Relaxed structures from a DFT study of interstitial C in Sb2Se3 (Pnma)

They can include metastable forms and reference structures, such as a clean host or a free molecule. Learned potentials proposed many of the starting structures, and made any amorphous part.

A periodic cell (CSb48Se72, charge +3, atomic moments summing to 0.6 μB), relaxed in r2SCAN+rVV10:
121
Lattice="0 11.9659 11.609 0 11.9659 -11.609 -12.0115 0 11.609" pbc="T T T"
Se -0.653 11.018 -7.253
Se -0.671 14.948 -7.238
Sb -1.741 12.94 -5.404
Sb -1.774 8.996 -5.299
Sb -6.349 10.998 -3.867
Se -2.512 6.933 -3.561
Se -2.52 10.878 -3.553
Se -2.55 14.965 -3.519
Se -8.495 11.034 -2.247
Sb -0.269 14.74 -2.211
Sb -0.26 19.12 -2.138
Sb -0.33 3.023 -1.979
Sb -0.336 6.951 -1.98
Sb -0.306 10.84 -1.955
Se -5.392 8.979 -1.553
Se -5.318 12.976 -1.473
Se -5.36 16.964 -1.503
Se -1.497 12.845 -0.707
Se -1.676 17.03 -0.705
Se -1.493 21.048 -0.685
Se -1.535 4.988 -0.612
Se -1.547 8.885 -0.616
Sb -7.758 9.027 -0.456
Sb -7.718 13.003 -0.413
Sb -4.274 14.893 0.319
Sb -4.361 19.065 0.302
Sb -4.273 6.983 0.473
Sb -4.213 10.968 0.523
Se -10.466 11.037 0.586
C -1.555 17.199 1.135
Se -6.667 6.993 1.496
Se -6.63 10.958 1.489
Se -6.573 15.003 1.49
Sb -11.654 12.998 1.966
Se -3.46 12.952 2.228
Se -3.009 16.87 2.2
Se -3.474 20.978 2.242
Se -3.477 4.997 2.25
Se -3.464 8.954 2.279
Se -9.481 9.039 3.485
Se -9.473 12.996 3.537
Se -9.541 16.956 3.576
Sb -5.641 5.004 3.84
Sb -5.652 8.984 3.848
Sb -5.661 13.006 3.778
Sb -5.664 20.935 3.806
Se -0.56 15.036 4.132
Se -0.528 18.866 4.093
Se -0.656 10.949 4.347
Sb -6.079 16.972 4.34
Se -0.664 6.995 4.363
Se -4.459 15.041 5.078
Se -4.455 18.892 5.09
Se -4.456 3.007 5.192
Se -4.45 6.988 5.193
Se -4.473 10.996 5.163
Se -4.472 22.945 5.171
Sb -10.22 6.969 5.333
Sb -10.218 10.916 5.257
Sb -10.269 14.98 5.343
Sb -10.277 18.965 5.373
Sb -1.723 9.009 6.207
Sb -1.722 16.942 6.227
Sb -1.758 4.999 6.289
Sb -1.756 12.946 6.273
Se -7.549 1.034 6.399
Se -7.541 4.999 6.434
Se -7.547 8.958 6.393
Se -7.497 12.958 6.442
Se -7.498 20.961 6.445
Se -7.573 16.957 6.562
Se -11.311 4.993 7.194
Se -11.356 8.91 7.216
Se -11.412 12.961 7.42
Se -11.385 16.957 7.361
Sb -6.344 10.961 7.711
Sb -6.36 3.002 7.782
Sb -6.357 6.981 7.774
Se -2.513 11.053 8.045
Sb -6.313 14.863 7.983
Se -2.502 15.015 8.037
Sb -6.322 19.052 7.979
Se -2.518 6.996 8.098
Se -8.52 2.996 9.365
Se -8.51 6.993 9.375
Se -8.479 10.913 9.357
Se -8.537 14.96 9.379
Se -8.55 18.953 9.373
Sb -0.313 11.082 9.628
Se -5.39 12.98 10.063
Se -5.409 16.957 10.122
Se -5.318 8.967 10.17
Se -1.541 13.051 10.979
Sb -7.748 4.986 11.173
Sb -7.748 8.96 11.209
Sb -7.757 12.919 11.165
Sb -7.757 16.957 11.259
Sb -4.277 14.974 12.073
Se -10.462 3.028 12.235
Se -10.462 6.957 12.246
Se -10.47 10.912 12.196
Sb -4.206 11.012 12.167
Se -10.554 14.978 12.205
Se -10.523 18.958 12.246
Se -6.637 6.969 13.11
Se -6.632 10.999 13.114
Se -6.67 14.964 13.101
Sb -11.704 4.994 13.534
Sb -11.671 12.977 13.503
Sb -11.693 20.974 13.505
Sb -11.655 8.958 13.585
Sb -11.579 17.011 13.776
Se -3.469 13.013 13.905
Se -9.48 12.922 15.091
Se -9.481 8.961 15.161
Se -9.286 16.953 15.177
Sb -5.67 12.986 15.471
Sb -10.234 11.028 16.9
Sb -10.226 14.966 16.917
Se -11.356 13.03 18.838
Se -11.386 9 18.98

A periodic cell (CSb48Se72, charge -2), relaxed in r2SCAN+rVV10:
121
Lattice="0 11.9659 11.609 0 11.9659 -11.609 -12.0115 0 11.609" pbc="T T T"
Se -0.648 10.968 -7.291
Se -0.641 14.958 -7.295
Sb -1.725 8.938 -5.371
Sb -1.731 12.963 -5.37
Sb -6.381 10.954 -3.813
Se -2.486 10.91 -3.593
Se -2.494 15.012 -3.59
Se -2.525 6.978 -3.544
Se -4.97 12.952 -2.457
Se -8.443 11.093 -2.123
Sb -0.358 2.992 -1.962
Sb -0.369 6.985 -1.958
Sb -0.365 10.951 -1.966
Sb -0.371 14.964 -1.97
Sb -0.369 18.936 -1.959
Se -5.395 9.054 -1.474
Se -5.397 16.869 -1.478
Se -1.558 4.985 -0.614
Se -1.577 8.968 -0.627
C -5.544 12.967 -0.619
Se -1.585 12.958 -0.634
Se -1.576 16.953 -0.627
Se -1.56 20.939 -0.613
Sb -7.766 8.985 -0.434
Sb -7.678 12.967 -0.148
Sb -4.466 11.238 0.371
Sb -4.467 14.706 0.362
Sb -4.227 7.06 0.594
Se -10.522 10.947 0.649
Sb -4.245 18.861 0.563
Se -6.648 6.997 1.551
Se -6.692 10.9 1.719
Se -6.699 15.032 1.705
Sb -11.675 12.965 2.006
Se -3.503 4.987 2.299
Se -3.428 8.942 2.34
Se -3.501 12.97 2.335
Se -3.441 16.994 2.329
Se -3.515 20.931 2.29
Se -9.51 8.967 3.553
Se -9.49 12.962 3.558
Se -9.503 16.955 3.555
Sb -5.587 8.963 3.818
Sb -5.59 16.98 3.82
Sb -5.699 4.988 3.904
Sb -5.659 12.976 3.899
Sb -5.695 20.942 3.902
Se -0.657 7.012 4.301
Se -0.673 10.983 4.328
Se -0.674 14.942 4.324
Se -0.66 18.907 4.293
Se -4.468 2.961 5.188
Se -4.465 22.95 5.187
Se -4.492 6.903 5.292
Se -4.476 10.962 5.253
Se -4.476 14.989 5.251
Se -4.494 19.023 5.291
Sb -10.266 6.943 5.359
Sb -10.27 10.951 5.369
Sb -10.264 14.965 5.365
Sb -10.257 18.988 5.366
Sb -1.721 5.017 6.243
Sb -1.752 8.97 6.244
Se -7.696 5.135 6.333
Sb -1.764 12.963 6.282
Sb -1.755 16.95 6.253
Se -7.702 20.781 6.345
Se -7.57 0.987 6.402
Se -7.587 9.008 6.474
Se -7.567 12.971 6.488
Se -7.59 16.92 6.48
Se -11.379 4.98 7.303
Se -11.352 8.956 7.298
Se -11.375 12.96 7.314
Se -11.347 16.972 7.304
Sb -6.433 6.951 7.731
Sb -6.377 2.976 7.779
Sb -6.385 10.958 7.843
Sb -6.44 18.965 7.75
Sb -6.385 14.971 7.855
Se -2.524 6.98 8.063
Se -2.533 10.96 8.081
Se -2.533 14.966 8.087
Se -8.583 6.948 9.386
Se -8.563 10.971 9.403
Se -8.566 14.958 9.41
Se -8.584 18.974 9.406
Se -8.436 2.859 9.478
Sb -0.364 10.965 9.648
Se -5.396 8.96 10.13
Se -5.39 16.963 10.144
Se -5.398 12.964 10.161
Se -1.547 12.963 10.995
Sb -7.772 4.975 11.167
Sb -7.756 8.942 11.186
Sb -7.779 12.952 11.213
Sb -7.749 16.962 11.198
Sb -4.299 10.929 12.064
Sb -4.299 14.989 12.066
Se -10.529 10.97 12.25
Se -10.535 14.95 12.243
Se -10.518 3.015 12.261
Se -10.523 6.99 12.263
Se -10.529 18.936 12.265
Se -6.665 6.967 13.134
Se -6.677 10.954 13.122
Se -6.674 14.961 13.133
Sb -11.699 4.998 13.625
Sb -11.724 8.971 13.622
Sb -11.711 12.962 13.599
Sb -11.73 16.948 13.612
Sb -11.707 20.934 13.62
Se -3.493 12.954 13.857
Se -9.521 9 15.139
Se -9.537 16.928 15.139
Se -9.532 12.96 15.15
Sb -5.657 12.961 15.429
Sb -10.289 10.969 16.973
Sb -10.294 14.95 16.971
Se -11.38 8.979 18.91
Se -11.379 12.962 18.925

A periodic cell (CSb24Se36, charge +2), relaxed in r2SCAN+rVV10:
61
Lattice="0 0 -11.609 0 -11.9659 0 -12.0115 0 0" pbc="T T T"
Sb -4.253 -8.924 -11.184
Sb -4.272 -4.928 -11.171
Sb -4.28 -0.952 -11.136
Se -10.524 -1.222 -11.044
Se -10.541 -5.142 -10.92
Se -10.345 -9.017 -10.783
Se -6.623 -8.94 -10.132
Se -6.639 -4.974 -10.084
Se -6.645 -0.977 -10.078
Sb -0.378 -11.688 -9.888
Sb -11.759 -3.157 -9.723
C -10.659 -10.37 -9.568
Sb -11.863 -6.956 -9.377
Se -3.44 -6.956 -9.362
Se -3.507 -10.896 -9.332
Se -3.455 -2.958 -9.346
Se -9.443 -10.837 -8.27
Se -9.544 -3.003 -8.12
Se -9.558 -7.021 -8.05
Sb -5.596 -6.919 -7.774
Sb -5.632 -2.947 -7.786
Sb -5.668 -10.906 -7.725
Se -0.637 -5.048 -7.356
Se -0.691 -9.014 -7.276
Se -0.666 -0.995 -7.248
Se -4.473 -8.919 -6.362
Se -4.467 -4.928 -6.391
Se -4.489 -0.937 -6.4
Sb -10.201 -4.946 -6.345
Sb -10.293 -1.085 -6.261
Sb -10.356 -8.87 -6.15
Sb -1.778 -6.996 -5.396
Sb -1.767 -10.982 -5.341
Sb -1.796 -2.992 -5.274
Se -7.609 -10.987 -5.207
Se -7.584 -6.993 -5.184
Se -7.589 -3.018 -5.205
Se -11.343 -7.006 -4.373
Se -11.307 -2.988 -4.431
Se -11.389 -10.992 -4.27
Sb -6.435 -1.004 -3.854
Sb -6.424 -8.988 -3.839
Sb -6.425 -4.993 -3.804
Se -2.458 -8.967 -3.522
Se -2.409 -5.003 -3.541
Se -2.51 -1.033 -3.514
Se -8.577 -8.966 -2.226
Se -8.583 -4.965 -2.232
Se -8.581 -0.987 -2.231
Sb -0.224 -8.886 -2.13
Sb -0.259 -1.032 -2.044
Sb -0.268 -5 -1.837
Se -5.365 -10.96 -1.517
Se -5.354 -6.953 -1.518
Se -5.368 -2.961 -1.484
Se -1.416 -10.921 -0.728
Se -1.48 -6.99 -0.629
Se -1.537 -3.01 -0.637
Sb -7.73 -10.96 -0.453
Sb -7.711 -6.978 -0.422
Sb -7.75 -3.001 -0.445

A periodic cell (CSb24Se36, charge +2), relaxed in r2SCAN+rVV10 with forces of up to 0.21 eV/Å left:
61
Lattice="0 0 -11.609 0 -11.9659 0 -12.0115 0 0" pbc="T T T"
Sb -4.27 -8.942 -11.226
Sb -4.247 -4.964 -11.244
Sb -4.254 -0.981 -11.208
Se -10.426 -9.011 -11.026
Se -10.441 -5.072 -10.924
Se -10.513 -1.019 -10.893
Se -6.641 -8.951 -10.168
Se -6.642 -4.975 -10.23
Se -6.625 -0.999 -10.143
Sb -11.69 -10.988 -9.655
Sb -11.676 -7.014 -9.737
Sb -11.766 -2.999 -9.476
Se -3.451 -10.937 -9.426
Se -3.452 -6.936 -9.443
Se -3.449 -3.004 -9.428
Se -9.448 -10.962 -8.101
Se -9.49 -3.099 -8.085
Se -9.558 -7.045 -8.038
Sb -5.62 -10.923 -7.857
Sb -5.61 -6.878 -7.854
Sb -5.609 -2.973 -7.828
Se -0.583 -1.064 -7.417
Se -0.682 -5.023 -7.197
Se -0.587 -9.234 -6.855
Se -4.433 -8.864 -6.527
Se -4.427 -0.979 -6.526
Se -4.417 -4.944 -6.447
Sb -10.189 -1.119 -6.396
Sb -9.93 -9.052 -6.236
Sb -10.282 -5.079 -6.157
C -0.8 -10.423 -5.453
Sb -1.659 -2.94 -5.43
Se -7.506 -10.974 -5.261
Se -7.517 -3.004 -5.262
Se -7.509 -7.001 -5.249
Sb -1.776 -6.863 -5.149
Sb -2.856 -10.83 -4.835
Se -11.371 -10.975 -4.452
Se -11.303 -2.964 -4.347
Se -11.33 -6.994 -4.247
Sb -6.356 -8.984 -3.854
Sb -6.363 -4.998 -3.879
Sb -6.407 -1.027 -3.835
Se -2.429 -4.886 -3.492
Se -2.466 -1.027 -3.389
Se -2.568 -8.768 -3.203
Se -8.533 -8.993 -2.319
Se -8.548 -4.973 -2.316
Se -8.572 -0.981 -2.301
Sb -0.157 -4.917 -2.003
Sb -0.235 -0.956 -1.859
Sb -0.17 -8.957 -1.833
Se -5.358 -10.975 -1.559
Se -5.377 -6.971 -1.602
Se -5.386 -2.958 -1.58
Se -1.464 -2.961 -0.655
Se -1.397 -6.939 -0.636
Sb -7.724 -10.967 -0.49
Se -1.458 -10.923 -0.543
Sb -7.739 -6.968 -0.507
Sb -7.744 -3.006 -0.496

A periodic cell (CSb24Se36, charge +2), relaxed in r2SCAN+rVV10 with forces of up to 0.26 eV/Å left:
61
Lattice="0 0 -11.609 0 -11.9659 0 -12.0115 0 0" pbc="T T T"
Sb -4.162 -8.894 -11.1
Sb -4.178 -4.96 -11.094
Se -10.459 -9.009 -11.004
Se -10.457 -5.106 -10.959
Se -10.472 -1.087 -10.974
Sb -4.155 -0.934 -11.037
Sb -0.029 -7.054 -10.17
Se -6.616 -1.006 -10.173
Se -6.585 -4.96 -10.073
Se -6.529 -8.874 -9.949
Sb -11.691 -11.013 -9.693
Sb -11.699 -3.085 -9.664
Se -3.21 -6.927 -9.422
Se -3.446 -10.965 -9.289
Se -3.438 -2.974 -9.267
Se -9.498 -11.001 -8.091
Se -9.491 -3.064 -8.09
Se -9.098 -6.957 -7.942
Sb -5.648 -7.036 -7.916
Sb -5.682 -10.93 -7.686
Sb -5.628 -2.994 -7.668
Se -0.66 -8.972 -7.339
Se -0.593 -5.047 -7.299
Se -0.626 -1.041 -7.34
C -7.594 -7.352 -6.9
Se -4.5 -8.908 -6.439
Sb -10.21 -1.059 -6.405
Se -4.448 -0.938 -6.372
Se -4.534 -4.966 -6.329
Sb -10.373 -9.137 -6.193
Sb -10.264 -4.968 -6.197
Sb -1.75 -6.988 -5.458
Sb -1.749 -11.023 -5.431
Sb -1.733 -3.016 -5.419
Se -7.506 -10.971 -5.152
Se -7.779 -7.082 -5.052
Se -7.528 -2.967 -5.101
Se -11.346 -11 -4.387
Se -11.406 -7.012 -4.324
Se -11.36 -3.013 -4.322
Sb -6.3 -0.976 -3.833
Sb -6.265 -9.076 -3.714
Se -2.475 -9.013 -3.611
Se -2.478 -4.998 -3.589
Sb -6.273 -4.825 -3.646
Se -2.433 -1.001 -3.586
Sb -0.266 -9.057 -2.163
Se -8.482 -8.951 -2.248
Se -8.516 -4.999 -2.228
Sb -0.251 -4.899 -2.183
Se -8.508 -0.965 -2.225
Sb -0.313 -1.012 -1.928
Se -5.36 -3.022 -1.612
Se -5.317 -10.929 -1.49
Se -5.306 -6.962 -1.473
Se -1.494 -6.99 -0.826
Se -1.511 -2.992 -0.662
Se -1.493 -10.96 -0.643
Sb -7.698 -11.034 -0.461
Sb -7.691 -6.96 -0.417
Sb -7.705 -2.963 -0.421

A periodic cell (CSb48Se72, charge +4), relaxed in r2SCAN+rVV10:
121
Lattice="0 11.9659 11.609 0 11.9659 -11.609 -12.0115 0 11.609" pbc="T T T"
Se -0.664 10.966 -7.304
Se -0.676 14.972 -7.284
Sb -1.779 12.961 -5.366
Sb -1.726 8.965 -5.331
Sb -6.324 10.789 -3.83
Se -2.389 6.863 -3.628
Se -2.546 10.95 -3.546
Se -2.56 14.941 -3.547
Se -8.532 10.837 -2.253
Sb -0.377 10.934 -2.015
Sb -0.394 14.943 -1.968
Sb -0.391 18.94 -1.999
Sb -0.265 6.967 -1.855
Sb -0.259 3.006 -1.804
Se -5.385 12.873 -1.549
Se -5.398 16.913 -1.486
Se -5.343 8.909 -1.429
Se -1.535 4.997 -0.578
Se -1.568 8.943 -0.644
Se -1.537 12.946 -0.601
Se -1.56 16.949 -0.617
Se -1.542 20.978 -0.629
Sb -7.762 8.866 -0.453
Sb -7.779 12.732 -0.409
Sb -4.254 6.926 0.413
Sb -4.201 14.931 0.478
Sb -4.259 18.909 0.488
Sb -4.194 10.826 0.623
Se -10.515 11.001 0.627
Se -6.615 6.934 1.539
Se -6.665 14.895 1.469
Se -6.617 10.929 1.557
Sb -11.702 12.965 2.073
Se -3.449 4.932 2.272
Se -3.489 12.973 2.289
Se -3.519 16.914 2.263
Se -3.493 20.915 2.273
Se -3.476 8.896 2.35
Se -9.507 9.023 3.463
Sb -5.658 4.924 3.617
Se -9.518 12.99 3.576
Se -9.498 16.961 3.567
Sb -5.703 8.943 3.917
Sb -5.663 12.9 3.894
Sb -5.733 16.932 3.852
Sb -5.677 20.913 3.852
Se -0.671 6.987 4.312
Se -0.626 10.99 4.315
Se -0.668 18.907 4.326
Se -0.582 15.066 4.405
Sb -10.213 7.103 5.127
Se -4.571 2.989 5.213
Se -4.588 6.908 5.238
Se -4.446 10.958 5.195
Se -4.467 14.968 5.197
Se -4.481 18.886 5.173
Se -4.477 22.877 5.23
Sb -10.326 11.01 5.41
Sb -10.305 14.983 5.378
Sb -10.3 18.959 5.367
Sb -2.147 16.989 5.983
Sb -1.758 9.028 6.245
Sb -1.782 5.005 6.265
Sb -1.689 13.037 6.251
Se -7.531 12.975 6.428
Se -7.547 16.919 6.432
Se -7.543 20.814 6.418
Se -7.473 0.88 6.545
Se -7.501 9.019 6.478
Se -7.716 5.028 6.631
Se -11.354 8.972 7.297
Se -11.398 12.954 7.29
Se -11.419 16.966 7.316
Se -10.846 4.962 7.555
C -9.108 5.55 7.788
Sb -6.21 7.092 7.817
Sb -6.333 11.012 7.826
Sb -6.326 14.947 7.772
Sb -6.348 18.867 7.827
Se -2.531 11.025 8.047
Se -2.336 15.115 7.979
Se -2.564 7.019 8.058
Sb -6.267 2.718 8.185
Se -8.71 6.817 9.082
Se -8.525 14.994 9.333
Se -8.531 10.999 9.374
Se -8.52 18.884 9.377
Se -8.531 2.831 9.491
Sb -0.367 10.999 9.586
Se -5.441 8.907 10.037
Se -5.377 12.965 10.152
Se -5.346 16.911 10.179
Se -1.58 13.016 10.953
Sb -7.819 13.046 11.076
Sb -7.735 16.917 11.244
Sb -7.675 9.171 11.331
Sb -7.671 4.77 11.374
Sb -4.284 14.873 12.046
Sb -4.222 10.976 12.143
Se -10.492 6.989 12.243
Se -10.476 10.966 12.246
Se -10.467 14.955 12.207
Se -10.491 18.953 12.183
Se -10.502 2.988 12.272
Se -6.658 6.939 13.127
Se -6.712 10.919 13.075
Se -6.653 14.916 13.145
Sb -11.652 12.965 13.543
Sb -11.652 16.958 13.545
Sb -11.723 20.96 13.462
Sb -11.679 5.019 13.633
Sb -11.671 8.987 13.641
Se -3.582 12.862 13.914
Se -9.441 16.969 15.088
Se -9.496 8.955 15.167
Se -9.468 12.957 15.153
Sb -5.758 12.947 15.664
Sb -10.151 14.931 16.915
Sb -10.276 10.975 17.009
Se -11.395 9.001 18.92
Se -11.307 12.989 18.886

A periodic cell (CSb24Se36, charge +4), relaxed in r2SCAN+rVV10 with forces of up to 0.24 eV/Å left:
61
Lattice="0 0 -11.609 0 -11.9659 0 -12.0115 0 0" pbc="T T T"
Sb -4.278 -8.924 -11.206
Sb -4.281 -0.956 -11.22
Sb -4.255 -4.917 -11.086
Se -10.546 -5.021 -10.951
Se -10.485 -1.124 -11.031
Se -10.511 -9.088 -10.943
Se -6.683 -4.967 -10.164
Se -6.646 -8.926 -10.135
Se -6.637 -0.956 -10.149
Sb -11.937 -3.039 -9.907
Sb -11.678 -11.081 -9.666
Sb -11.783 -7.04 -9.541
Se -3.397 -10.918 -9.448
Se -3.45 -6.935 -9.38
Se -3.462 -2.957 -9.386
Se -9.493 -7.057 -8.161
Se -9.441 -11.009 -8.054
Sb -5.542 -10.896 -7.898
Sb -5.593 -6.938 -7.755
Se -9.914 -2.921 -7.849
Sb -5.631 -2.895 -7.744
Se -0.628 -9.039 -7.299
Se -0.662 -5.165 -7.336
Se -0.572 -1.174 -7.264
C -11.148 -2.161 -6.598
Se -4.371 -0.929 -6.475
Se -4.437 -8.925 -6.441
Se -4.45 -4.882 -6.417
Sb -10.222 -8.924 -6.326
Sb -10.268 -5.272 -6.242
Sb -9.513 -0.416 -5.764
Sb -1.741 -7.037 -5.463
Sb -1.737 -10.997 -5.274
Sb -2.048 -3.05 -5.322
Se -7.537 -2.877 -5.268
Se -7.355 -10.952 -5.21
Se -7.529 -6.949 -5.219
Se -11.385 -2.953 -4.85
Se -11.361 -7.032 -4.356
Se -11.273 -10.98 -4.283
Sb -6.465 -4.937 -3.835
Sb -6.261 -1.024 -3.741
Sb -6.418 -8.811 -3.615
Se -2.436 -9.077 -3.542
Se -2.473 -5.011 -3.547
Se -2.465 -1.067 -3.517
Se -8.632 -4.932 -2.283
Se -8.505 -0.958 -2.31
Se -8.631 -8.947 -2.243
Sb -0.266 -8.997 -1.89
Sb -0.279 -5.055 -1.944
Sb -0.219 -1.032 -1.942
Se -5.385 -10.897 -1.551
Se -5.453 -6.939 -1.627
Se -5.372 -2.973 -1.58
Se -1.566 -6.986 -0.703
Se -1.538 -3.017 -0.661
Se -1.462 -11.049 -0.638
Sb -7.797 -6.909 -0.451
Sb -7.738 -2.985 -0.486
Sb -7.748 -10.939 -0.435

A periodic cell (CSb24Se36, charge +4), relaxed in r2SCAN+rVV10 with forces of up to 0.20 eV/Å left:
61
Lattice="0 0 -11.609 0 -11.9659 0 -12.0115 0 0" pbc="T T T"
Sb -4.329 -8.963 -11.178
Sb -4.328 -1.008 -11.175
Sb -4.394 -4.992 -11.097
Se -10.668 -9.043 -11.048
Se -10.709 -1.078 -11.023
Se -10.513 -5.055 -10.917
Se -6.695 -8.978 -10.075
Se -6.702 -0.999 -10.073
Sb -0.022 -11.022 -9.957
Se -6.753 -4.986 -9.99
Sb -11.808 -7.006 -9.614
Sb -11.808 -3.107 -9.59
Se -3.522 -10.977 -9.374
Se -3.459 -6.987 -9.366
Se -3.457 -2.99 -9.351
Se -9.683 -10.993 -8.246
Se -9.548 -7.07 -8.176
Se -9.528 -2.981 -8.171
Sb -5.628 -7.007 -7.802
Sb -5.615 -2.928 -7.789
Sb -5.607 -10.947 -7.687
Se -0.594 -5.024 -7.336
Se -0.714 -8.938 -7.16
Se -0.698 -1.014 -7.17
Sb -10.185 -0.982 -6.476
Sb -10.193 -9.087 -6.449
Se -4.457 -8.943 -6.365
Sb -10.176 -5.038 -6.411
Se -4.468 -4.966 -6.385
Se -4.461 -0.963 -6.352
Sb -1.7 -7.053 -5.368
Sb -1.706 -2.919 -5.362
Sb -1.841 -10.963 -5.326
Se -7.593 -7.037 -5.266
Se -7.594 -11.002 -5.167
Se -7.595 -3.03 -5.25
Se -11.275 -3.005 -4.313
Se -11.282 -6.989 -4.249
Sb -6.291 -5.03 -4.161
Se -11.463 -10.927 -4.123
Sb -6.455 -9.011 -3.781
Sb -6.474 -1.034 -3.76
Se -2.601 -8.926 -3.561
Se -2.561 -1.041 -3.564
Se -2.543 -4.926 -3.382
Sb -11.108 -4.984 -2.396
Se -8.501 -4.997 -2.264
Se -8.634 -8.97 -2.223
Sb -0.346 -9.019 -2.198
Se -8.655 -1.017 -2.202
Sb -0.304 -0.961 -2.194
C -1.767 -4.884 -1.683
Se -5.463 -10.98 -1.509
Se -5.447 -6.972 -1.445
Se -5.463 -3.004 -1.45
Se -1.574 -10.995 -0.778
Se -1.612 -6.51 -0.724
Se -1.514 -3.275 -0.735
Sb -7.862 -10.977 -0.482
Sb -7.77 -7.064 -0.316
Sb -7.766 -2.926 -0.279

A periodic cell (CSb24Se36, charge +3, atomic moments summing to 0.7 μB), relaxed in r2SCAN+rVV10 with forces of up to 0.17 eV/Å left:
61
Lattice="0 0 -11.609 0 -11.9659 0 -12.0115 0 0" pbc="T T T"
Sb -4.305 -8.973 -11.195
Sb -4.284 -1.015 -11.209
Sb -4.228 -4.973 -11.15
Se -10.48 -8.913 -10.967
Se -10.41 -4.968 -11.021
Se -10.67 -0.922 -10.607
Se -6.645 -8.965 -10.098
Se -6.62 -5.002 -10.13
Se -6.639 -1.016 -10.116
Sb -0.56 -10.163 -9.946
Sb -11.633 -6.878 -9.682
Sb -11.792 -3.131 -9.596
Se -3.473 -10.997 -9.377
Se -3.411 -6.984 -9.381
Se -3.433 -2.998 -9.382
C -11.279 -11.8 -9.072
Se -9.68 -11.051 -8.2
Se -9.502 -6.99 -8.064
Se -9.515 -3.084 -8.077
Sb -5.576 -6.96 -7.815
Sb -5.596 -2.963 -7.779
Sb -5.626 -10.958 -7.665
Se -0.401 -0.782 -7.717
Se -0.704 -8.944 -7.215
Se -0.66 -4.972 -7.211
Se -4.441 -8.948 -6.384
Se -4.449 -4.951 -6.408
Se -4.411 -0.982 -6.391
Sb -10.296 -9.014 -6.25
Sb -10.213 -5.042 -6.293
Sb -10.157 -1.116 -6.235
Se -7.581 -11.011 -5.284
Sb -1.777 -10.894 -5.274
Sb -1.735 -6.923 -5.333
Se -7.547 -7.009 -5.226
Sb -1.796 -3.051 -5.224
Se -7.55 -3.003 -5.226
Se -11.355 -11.008 -4.331
Se -11.332 -7.032 -4.315
Se -11.351 -2.923 -4.349
Sb -6.436 -8.991 -3.833
Sb -6.399 -5.027 -3.84
Sb -6.443 -1.02 -3.831
Se -2.485 -8.991 -3.521
Se -2.453 -4.933 -3.482
Se -2.487 -0.976 -3.434
Se -8.55 -4.985 -2.259
Se -8.589 -9.007 -2.245
Se -8.596 -0.992 -2.229
Sb -0.202 -8.884 -2.095
Sb -0.219 -1.055 -2.11
Sb -0.19 -4.957 -1.878
Se -5.363 -6.998 -1.584
Se -5.393 -10.974 -1.493
Se -5.364 -2.995 -1.521
Se -1.488 -10.951 -0.749
Se -1.497 -6.941 -0.722
Se -1.431 -2.98 -0.617
Sb -7.721 -6.99 -0.471
Sb -7.759 -10.99 -0.421
Sb -7.721 -3.014 -0.426

A periodic cell (CSb24Se36, charge +4), relaxed in HSE06 with forces of up to 0.19 eV/Å left:
61
Lattice="0 0 -11.609 0 -11.9659 0 -12.0115 0 0" pbc="T T T"
Sb -4.421 -9.109 -11.308
Sb -4.41 -4.92 -11.298
Se -10.488 -1.071 -11.041
Sb -4.185 -1.025 -11.014
Se -10.547 -8.987 -10.913
Se -10.574 -5.107 -10.927
C -1.608 -6.994 -10.407
Se -6.665 -8.973 -10.096
Se -6.667 -5.042 -10.109
Se -6.611 -1.024 -10.116
Sb -11.706 -11.017 -9.714
Sb -11.706 -3.079 -9.692
Se -3.483 -10.984 -9.384
Sb -11.584 -7.048 -9.421
Se -3.476 -3.04 -9.38
Se -2.94 -6.914 -9.237
Se -9.535 -11.067 -8.112
Se -9.534 -3.009 -8.109
Se -9.393 -7.039 -7.981
Sb -5.636 -10.937 -7.816
Sb -5.622 -3.012 -7.804
Se -0.581 -8.929 -7.459
Se -0.562 -5.13 -7.458
Sb -6.041 -6.953 -7.252
Se -0.666 -1.038 -7.137
Se -4.446 -8.877 -6.55
Se -4.467 -5.032 -6.461
Se -4.489 -0.988 -6.461
Sb -10.18 -1.055 -6.43
Sb -10.287 -9.04 -6.282
Sb -10.27 -5.058 -6.278
Sb -1.739 -6.997 -5.367
Sb -1.79 -11.077 -5.324
Sb -1.792 -2.921 -5.306
Se -7.517 -11.019 -5.186
Se -7.519 -3.038 -5.19
Se -7.586 -7.037 -5.066
Se -11.342 -7.026 -4.398
Se -11.433 -10.918 -4.262
Se -11.425 -3.115 -4.271
Sb -6.349 -1.046 -3.96
Sb -6.421 -9.094 -3.667
Sb -6.415 -4.949 -3.667
Se -2.5 -8.938 -3.558
Se -2.486 -5.085 -3.531
Se -2.459 -1.009 -3.546
Sb -0.24 -9.166 -2.261
Sb -0.22 -4.813 -2.252
Se -8.567 -9.026 -2.188
Se -8.566 -5.001 -2.182
Se -8.386 -1.023 -2.199
Sb -0.218 -0.996 -1.878
Se -5.469 -7.011 -1.488
Se -5.359 -3.077 -1.452
Se -5.355 -10.956 -1.427
Se -1.474 -10.978 -0.718
Se -1.462 -2.987 -0.741
Se -1.724 -6.984 -0.614
Sb -7.753 -11.045 -0.371
Sb -7.745 -3.015 -0.377
Sb -7.787 -7.022 -0.341
